At the DFT-PBE level, SC16 gallium monoarsenide (pressure: 3 GPa) shows a volume of 21 Å³/atom. In the lab, GaAs (F-43m) at ambient pressure shows a volume of 22.59 Å³/atom (diffraction).

At the optB88-vdW level, MgFBr [P63/mmc] (+1.2% uniaxial strain along [1-100]) (remark: doubtful: the cell may not be fully relaxed) shows a hole mass (harmonic mean over directions) of 1.699 m_e, an energy relative to the unstrained cell of -1.719 meV/atom and a uniaxial stress, positive in tension of -0.339 GPa.